DFT (r2SCAN) predicts that TlGeI3 [R3m] has a lattice parameter a of 8.245 angstrom, a cell length c of 11.13 angstrom, a theoretical density of 5.000 g/cc, a mean nearest-neighbour distance of 2.891 angstrom, a shortest bond length from Ge to its first coordination sphere of 2.750 angstrom and a largest Ge–ligand distance in the first coordination shell of 3.326 angstrom. HSEsol predicts that EuSrO₂ [P2/m] (uniaxial ε_[001] = +3.6%, ε⊥ = 0) has a magnetic moment per atom of 1.75 μ_B/atom. HSE06@PBE gives ferroelectric LiTaO₃ [R3c] (uniaxial ε_[0001] = +1.6%, ε⊥ = 0) a calculated direct band gap of 5.654 eV. When unstrained LiTaO3 (R3c) is measured, the smallest direct gap is 4.9 eV (298 K). DFT (r2SCAN) predicts that fluorite-type SnO2 [Fm-3m] has a volume of 10.9 A^3/atom. Measurements on SnO2 (P42/mnm) find a volume of 11.91 Å³/atom (diffraction). DFT-PBEsol gives BaCo₂As₂ [I4/mmm] a theoretical density of 7.082 g/cc, a mean nearest-neighbour distance of 2.513 angstrom, a lattice parameter a of 3.886 angstrom, a cell length c of 12.58 angstrom and a mean bond length between the Ba site and its 22 nearest neighbours of 3.665 angstrom. In the lab, it shows a = 3.958, c = 12.67 Å (ThCr2Si2-type tetragonal, x-ray diffraction). MACE-MPA-0 (machine-learned potential) predicts that NbWMoSi6 [Imm2] has a bulk modulus B0 of 237 GPa. PW91 gives InB₂N₂P [Cm] (remark: doubtful: it includes the strain energy of another functional's geometry) a formation enthalpy of -0.23 eV atom⁻¹. HSEsol predicts that ordered Ga₀.₅Al₀.₅As [P3m1] (-2.4% (0001) biaxial strain, out-of-plane dimension fixed) has a calculated direct band gap of 1.787 eV. DFT-PBE gives CoNiB₂ [Pmn2₁] a largest Co–ligand distance in the first coordination shell of 2.143 angstrom. PET-OMAD-S (machine-learned potential) gives Li2TiMoO6 [R3] (remark: without LO-TO splitting) a highest-frequency Γ mode without LO–TO splitting of 877 1/cm. MACE-MPA-0+D3(BJ) (machine-learned potential) predicts that ordered GaTe₀.₅Se₀.₅ [P3m1] (under biaxial strain of +0.8% in the (0001) plane) has a frequency of the lowest Γ-point optical mode (negative values denote imaginary frequencies) of 23.77 1/cm. DFT-PBE predicts that rutile (TiO₂) has a volume of 10.7 A^3/atom. When it is measured, the volume is 10.39 Å³/atom (diffraction). PET-OMat-S+D3(BJ) (machine-learned potential) gives Zr₃GeO₈ [I4̄2m] (under biaxial strain of +2.4% in the (001) plane) a volume of 11.4 A^3/atom. As measured, unstrained Zr3GeO8 (I-42m) has a volume of 10.91 Å³/atom (diffraction). rev-vdW-DF2 predicts that tetragonal WO₃ [P4/nmm] (remark: without LO-TO splitting) has a highest-frequency Γ mode without LO–TO splitting of 1049 1/cm. PBE+D3(BJ) gives gamma-In₂S₃ (under biaxial strain of -2% in the (0001) plane) (remark: doubtful) an ε∞ (isotropic average) of 7.891 and a directionally averaged long-wavelength refractive index of 2.809. As measured, In2S3 (β, I41/amd) has an electronic permittivity of 6.5 (300 K, n-type). As measured, In2S3 (γ, P-3m1) has a refractive index of 3.06 (300 K, As-doped). r²SCAN+D3(BJ) predicts that Se [Pm-3m] (+3.6% biaxial strain in the (001) plane, other dimensions held) (remark: doubtful) has an average vF of 15.27 10⁵ m/s and an elastic strain energy of 29.55 meV per atom. MACE-MPA-0 (machine-learned potential) gives PtPdGeSi [Pmc2₁] a volume of 15.8 A^3/atom. DFT-PBEsol gives cubic perovskite PbSnO₃ [Pm3̄m] (+2% axial strain in the [001] direction) (remark: doubtful) a reciprocal of the direction-averaged inverse hole effective mass of 1.436 mₑ. revTPSS gives beta-Si3N4 [P63/m] (-1.2% uniaxial strain along [1-100]) a calculated Eg of 4.34 eV. In experiments on unstrained Si3N4 (amorphous), the band gap is 5.0 eV (approximate value). PBE0 predicts that ordered Mg₀.₅Zn₀.₅O [Cm] (under 3 GPa) has a calculated Eg of 4.46 eV. In the lab, Mg0.5Zn0.5O (alloy, P63mc) shows a band gap of 4.5 eV (film). DFT-PBEsol predicts that Pb₃S₂Se [P3̄m1] has a formation enthalpy of -0.55 eV atom⁻¹. PET-OMAD-S (machine-learned potential) gives HfSiC₂ [P6₃mc] (under biaxial strain of +0.5% in the (0001) plane) an elastic strain energy of 0.626 meV per atom and an avg. in-plane stress (+ = tension) of 1.525 GPa. DFT (LDA) predicts that HfPtSe4 [C2/m] has a formation enthalpy of -0.76 eV atom⁻¹. DFT-PBEsol gives CdScAlO₄ [R3m] an electron band mass of 0.32 mₑ.